First-principles data

According to DFT-PBEsol, ZrAgGa₅ (space group P4/mmm) has a density of 7.262 g/cm³, a mean distance to the nearest neighbour of 2.683 Å, a lattice constant a of 4.369 Å, a lattice constant c of 6.561 Å and a mean distance from the Ag site to its 8 nearest neighbours of 2.612 Å.
According to DFT-PBEsol, TiMo₅AlAg (space group Pmm2) has a density of 8.989 g/cm³, a mean distance to the nearest neighbour of 2.502 Å, a lattice constant a of 4.958 Å, a lattice constant b of 4.983 Å, a lattice constant c of 4.954 Å and a mean distance from the Al site to its 12 nearest neighbours of 2.761 Å.
At the DFT-PBEsol level, K₃TaO₈ (space group I4̄2m) shows a density of 3.936 g/cm³, a mean distance to the nearest neighbour of 1.840 Å, a lattice constant a of 6.796 Å, a lattice constant c of 7.788 Å and a mean distance from the K site to its first shell of neighbours of 2.913 Å. As measured, K3TaO8 (I-42m) has a = 6.8 Å (powder X-ray diffraction).
According to DFT (r2SCAN), InGa2Al2N5 (space group I-4m2) has a density of 5.353 g/cm³, a mean distance to the nearest neighbour of 1.946 Å, a lattice constant a of 3.209 Å, a lattice constant c of 22.79 Å and a mean distance from the N site to its 4 nearest neighbours of 1.971 Å.
According to DFT (r2SCAN), Hf2C (space group P-31m) has a density of 12.64 g/cm³, a mean distance to the nearest neighbour of 2.287 Å, a lattice constant a of 5.632 Å, a lattice constant c of 5.292 Å and a mean distance from the Hf site to its 3 nearest neighbours of 2.292 Å.
At the hybrid DFT (HSE06) level, CsNa₂As (space group Fm3̄m) shows a density of 3.657 g/cm³, a mean distance to the nearest neighbour of 3.345 Å, a lattice constant a of 7.725 Å and a mean distance from the As site to its 8 nearest neighbours of 3.345 Å.
At the HSE06+D3 level, germanous chloride (space group Pnma) shows a density of 2.519 g/cm³, a mean distance to the nearest neighbour of 2.137 Å, a lattice constant a of 6.826 Å, a lattice constant b of 4.205 Å, a lattice constant c of 13.19 Å and a mean distance from Ge to its 2 nearest neighbours of 2.137 Å.
At the DFT-PBEsol level, Re₃N (space group P6̄m2) shows a density of 19.66 g/cm³, a mean distance to the nearest neighbour of 2.280 Å, a lattice constant a of 2.803 Å, a lattice constant c of 7.107 Å and a mean distance from the Re site to its first shell of neighbours of 2.545 Å. In the lab, Re3N (P-6m2) shows a = 2.811, c = 7.154 Å.